Simulation summary

| crystal | symmetry | case | functional | remark | result | measured |
|---|---|---|---|---|---|---|
| cesium gold fluoride (Cs2AuF4) | I4/mmm | (001) plane strained biaxially by +2.4%, remaining dimensions unchanged | PBEsol | - | mean NN distance 2.413 Å; shortest Au–neighbor distance in the first coordination shell 2.046 Å; d_max from Au to its first coordination shell 2.399 Å | - |
| In2AlSbAs2 | I-4m2 | -3% biaxial strain in the (001) plane, other dimensions held | PET-OMat-S (machine-learned potential) | - | strain energy 19.55 meV atom⁻¹; average in-plane normal stress (+ tensile, − compressive) -3.771 GPa | - |
| AlO6SbSr2 | Fm-3m | +2.25% [110] uniaxial strain, lateral dimensions fixed | PBE+D4 | - | hole effective mass mh* harmonically averaged over directions 0.992 m_e; strain energy 5.548 meV atom⁻¹; uniaxial stress (tension positive) 6.312 GPa | - |
| Cs3Bi7Se12 | Cm | +2% uniaxial strain along [100], other dimensions held | PBEsol | - | mean NN distance 2.955 Å; shortest Se–neighbor distance in the first coordination shell 2.790 Å; d_max from Se to its first coordination shell 3.177 Å | - |
| molybdenum chromium nitride (Mo3CrN4) | C2/m | +1.5% [0001] uniaxial strain, lateral dimensions fixed | HSE06 | - | maximum site-projected spin moment 2.287 μ_B | - |
| RuCo intermetallic | R-3m | - | r2SCAN | not the ground state | average DOS within approximately ±0.2 eV of the Fermi level 1.261 states/eV per atom; Fermi velocity averaged over the Fermi surface 4.102 10⁵ m/s; spin polarisation of the electronic states near the Fermi level -9.81 %; maximum site-projected spin moment 1.869 μ_B | - |
| Rb4PCl | P-6m2 | at 2 GPa | PBEsol | - | lattice parameter a 5.528 Å; length of lattice vector c 7.012 Å; mass density 3.654 g/cm³; mean NN distance 3.240 Å; shortest P–neighbor distance in the first coordination shell 3.192 Å; d_max from P to its first coordination shell 3.602 Å | - |
| FeAs2 | Pnnm | - | PBEsol | - | modulus of rigidity (Hill average) 123.1 GPa; polycrystalline Young's modulus (Hill) 293.8 GPa | - |
| Ge3Ru4Si | R3 | - | HSE06@PBE | doubtful: the step to a band edge, which was taken from another method's bands, may not hold here | calculated energy band gap 0.3 eV | - |
| fct FePt | - | (001) biaxial strain, ε = -1.6% | WC | - | magnetic moment per atom 1.6 μB/atom | unstrained FePt (P4/mmm): net moment 1.7 μB/atom |
| Ba2CuO6Te | I4/mmm | - | PBEsol | - | lattice parameter a 5.658 Å; mass density 7.004 g/cm³; mean NN distance 2.133 Å | - |
| HO2Sc | Pa-3 | - | PBEsol | - | modulus of rigidity (Hill average) 90.46 GPa; polycrystalline Young's modulus (Hill) 232.6 GPa; C11 320.4 GPa; C12 110.9 GPa; C44 82.02 GPa | - |
| lithium cobalt arsenide (Li6CoAs2) | P-62m | - | PET-OMat-S (machine-learned potential) | - | E_f -0.3 eV/atom | - |
| Cu2GeTe4Zn | I-42m | +3% strain applied along the [001] axis | PW91 | - | volume per atom 28 A^3/atom | - |
| δ-NW | - | (0001) plane strained biaxially by +2%, remaining dimensions unchanged | PET-MAD-S 1.6 (machine-learned potential) | without LO-TO splitting | maximum zone-center phonon frequency (no LO-TO splitting) 408 cm-1 | - |
| chromium nitride (CrN) | I4/mmm | -0.8% strain applied along the [110] axis | revPBE | - | magnetic moment per atom 0.0 μB/atom | - |